Computed values

GGA-PBE predicts that SnSi2 (space group P3m1) (-2.4% biaxial strain in the (0001) plane) (remark: doubtful) has an energy relative to the unstrained cell of 13.32 meV/atom.
DFT-LDA predicts that PbAl2TiO6 (space group P-3m1) has a density of states within about 0.2 eV of the Fermi level of 0.401 states/eV per atom and a largest spin moment on one atom of 0.000 μB.
r2SCAN+rVV10 predicts that Au3In2 (space group C2/m) has a density of states within about 0.2 eV of the Fermi level of 0.306 states/eV per atom.
r²SCAN gives Rb5Cd2As3 (space group I4/mmm) a density of 4.395 g/cm³, a mean distance to the nearest neighbour of 3.278 Å, a lattice constant a of 5.157 Å, a lattice constant c of 24.92 Å and a mean distance from the Rb site to its first shell of neighbours of 3.622 Å.
MACE-MPA-0 (machine-learned potential) gives LaLuO3 (space group P3m1) (ε_biax = -0.8% in the (0001) plane) (remark: without LO-TO splitting) a top optical phonon of 505 cm-1.
HSE06@PBE predicts that wurtzite InP (space group P6_3mc) (under 0.5 GPa) has a calculated smallest direct gap of 1.189 eV. Experimentally, InP (P63mc) has a band gap of 1.42 eV (nanostructure, 300 K, photoluminescence).
revPBE gives Na6O2ClBr (space group P4/mmm) a calculated smallest direct gap of 2.117 eV.
GGA-PBEsol gives Th2P2SeS (space group P2_1/m) (under 2 GPa) a volume of 21.2 Å³/atom.
DFT-LDA predicts that Mn3Ni3SbP2 (space group P-6) (ε_biax = +2.4% in the (0001) plane) has a density of states within about 0.2 eV of the Fermi level of 0.716 states/eV per atom, a spin polarisation near the Fermi level of -65.57 % and a largest spin moment on one atom of 2.235 μB.
GGA-PBE gives Li2SrSnS4 (space group I-42m) (+1.2% uniaxial strain along [100]) a calculated smallest direct gap of 2.472 eV. When unstrained Li2SrSnS4 (tetragonal, I-42m) is measured, the band gap is 3.1 eV.
r²SCAN gives ThTiB4 (space group Cmmm) an energy of formation of -0.73 eV/atom.
PBE+D3(BJ) predicts that AsTaBr8 (space group P2/m) (remark: without LO-TO splitting) has a top optical phonon of 247 cm-1.
GFN1-xTB (tight binding) predicts that a sheet of MoSSe (-0.75% uniaxial strain in its plane, at right angles to a shortest lattice vector) has a calculated smallest direct gap of 1.400 eV.
GGA-PBE gives Sr2HfMnO6 (space group P4/mmm) (remark: not the ground state) a net moment of 0.30 μB/atom.
PBE+D3(BJ) gives AuGaSSe (space group P-6m2) (remark: doubtful) a volume of 24.2 Å³/atom.
r²SCAN predicts that face-centered cubic Ti has a density of states within about 0.4 eV of the Fermi level of 1.467 states/eV per atom.
PW91 gives 1T-SnSe2 (space group P-3m1) (+6.75% shear, axes [11-20] and [1-100]) (remark: doubtful: the gap is so narrow that the bands may be crossed or inverted) a calculated band gap of 0.04 eV. Experimentally, unstrained SnSe2 (CdI2 type (C6), P-3m1) has a band gap of 1.0 eV (indirect).
PBE+D3(BJ) predicts that AlB7N8 (space group Cm) has a volume of 9.7 Å³/atom.
PET-OMat-S (machine-learned potential) gives K3GaTe3 (space group P2_1/c) a volume of 40.6 Å³/atom.
GGA-PBE predicts that ZrTiVN3 (space group P3m1) (+0.8% strain applied along the [1-100] axis) has a calculated band gap of 0.00 eV.
r²SCAN gives a two-dimensional structure of MoW3Se6Te2 (in-plane uniaxial ε = -1%, ⊥ shortest lattice translation) (remark: doubtful) an electron affinity of 3.41 eV.
GGA-PBEsol gives YTaO4 (space group P2_1) (ε_biax = -2% in the (001) plane) a hole mass (harmonic mean over directions) of 1.753 m_e and a mean in-plane stress, positive in tension of -7.411 GPa.
GGA-PBE gives stannite-type Cu2ZnSnS4 (ε_biax = +1.6% in the (001) plane) a lattice constant a of 5.554 Å, a lattice constant c of 10.76 Å, a density of 4.397 g/cm³, a mean distance to the nearest neighbour of 2.356 Å, a shortest distance from Zn to its first shell of neighbours of 2.388 Å and a longest distance from Zn to its first shell of neighbours of 2.388 Å. In experiments on unstrained Cu2ZnSnS4 (I-42m), a = 5.433, c = 10.837 Å (powder X-ray diffraction). In experiments on unstrained Cu2ZnSnS4 (kesterite, I-42m), the density is 4.567 g/cm³ (powder, X-ray density, X-ray diffraction).
GGA-PBEsol gives Mn2SeTe (space group R3m) (FM) (remark: doubtful) a density of states within about 0.4 eV of the Fermi level of 0.527 states/eV per atom and a spin polarisation near the Fermi level of -31.48 %.